{"formula": "Sc₂PCl", "sg": "Fmmm", "xc": "LDA", "D(E) averaged from about 0.2 eV below to about 0.2 eV above EF [states/eV per atom]": 0.621}
{"formula": "SnSi₇ (tin silicide)", "sg": "P3m1", "xc": "TPSS", "D(E) averaged from about 0.2 eV below to about 0.2 eV above EF [states/eV per atom]": 0.088}
{"formula": "AuPdPtSn", "sg": "F-43m", "case": "on the lattice of AuCuPtSn", "xc": "LDA", "D(E) averaged from about 0.2 eV below to about 0.2 eV above EF [states/eV per atom]": 0.405, "average Fermi velocity [10⁵ m/s]": 9.235}
{"formula": "B2 FeSi", "xc": "WC", "remark": "doubtful", "D(E) averaged from about 0.2 eV below to about 0.2 eV above EF [states/eV per atom]": 0.211, "average Fermi velocity [10⁵ m/s]": 2.309}
{"formula": "double perovskite La₂CrFeO₆", "sg": "R-3", "case": "uniaxially strained by -1% along [0001]", "xc": "PBE", "remark": "not the ground state", "D(E) averaged from about 0.2 eV below to about 0.2 eV above EF [states/eV per atom]": 0.620, "near-EF spin polarization [%]": 12.32, "largest atomic spin magnetic moment [μB]": 3.834, "strain energy per atom [meV/atom]": 0.852, "uniaxial tensile stress (negative in compression) [GPa]": -1.980}
{"formula": "HfTiN (hafnium titanium nitride)", "sg": "Pmn2₁", "case": "-1.2% (010) biaxial strain", "xc": "PBE", "D(E) averaged from about 0.2 eV below to about 0.2 eV above EF [states/eV per atom]": 0.448}
{"formula": "WMoN₂ (tungsten molybdenum nitride)", "sg": "Pmm2", "case": "uniaxially strained by -2.4% along [001]", "xc": "PBE", "D(E) averaged from about 0.2 eV below to about 0.2 eV above EF [states/eV per atom]": 0.504, "average Fermi velocity [10⁵ m/s]": 5.608}
{"formula": "Nb3V3Sn2", "sg": "R32", "case": "+1.6% biaxial strain in the (0001) plane, other dimensions held", "xc": "LDA", "D(E) averaged from about 0.2 eV below to about 0.2 eV above EF [states/eV per atom]": 1.343, "strain energy per atom [meV/atom]": 8.923, "mean biaxial stress (tension positive) [GPa]": 5.832}
{"formula": "Mn₃AlC (manganese aluminum carbide)", "sg": "Pm-3m", "xc": "PBEsol", "D(E) averaged from about 0.2 eV below to about 0.2 eV above EF [states/eV per atom]": 0.734, "near-EF spin polarization [%]": -37.61, "largest atomic spin magnetic moment [μB]": 1.275, "experimental value": "ordered moment = 1.25 μB (perovskite type, for Mn)"}
{"formula": "TaWMo₂N₄ (tantalum tungsten molybdenum nitride)", "sg": "P3m1", "xc": "PBE", "D(E) averaged from about 0.2 eV below to about 0.2 eV above EF [states/eV per atom]": 0.344}
{"formula": "MgCu2-type ZrFe₂", "xc": "PBE", "D(E) averaged from about 0.2 eV below to about 0.2 eV above EF [states/eV per atom]": 0.761, "near-EF spin polarization [%]": -15.08, "largest atomic spin magnetic moment [μB]": 1.874, "experimental value": "ordered moment = 2.11 μB (single crystal, for Fe, 4.2 K, polarized and unpolarized neutron diffraction)"}
{"formula": "Cd4P2Se", "sg": "P-6m2", "case": "on the lattice of Cd4As2Se", "xc": "LDA", "D(E) averaged from about 0.2 eV below to about 0.2 eV above EF [states/eV per atom]": 0.079}
{"formula": "Pt₃Zn₃SnSb (platinum zinc tin antimonide)", "sg": "Pmm2", "xc": "revPBE", "D(E) averaged from about 0.2 eV below to about 0.2 eV above EF [states/eV per atom]": 0.291}
{"formula": "δ-NbN", "case": "keeping the ZrN lattice", "xc": "r2SCAN", "D(E) averaged from about 0.2 eV below to about 0.2 eV above EF [states/eV per atom]": 0.568, "average Fermi velocity [10⁵ m/s]": 7.427}
{"formula": "LiCo₂GaO₄ (lithium cobalt gallium oxide)", "sg": "C2/m", "case": "+2% (001) biaxial strain", "xc": "PBEsol", "remark": "doubtful", "D(E) averaged from about 0.2 eV below to about 0.2 eV above EF [states/eV per atom]": 0.077}
{"formula": "Co-Cu-Al compound CoCu₂Al", "sg": "Cmmm", "xc": "vdW-DF-cx", "D(E) averaged from about 0.2 eV below to about 0.2 eV above EF [states/eV per atom]": 0.676, "average Fermi velocity [10⁵ m/s]": 2.961, "near-EF spin polarization [%]": -47.30, "largest atomic spin magnetic moment [μB]": 1.369}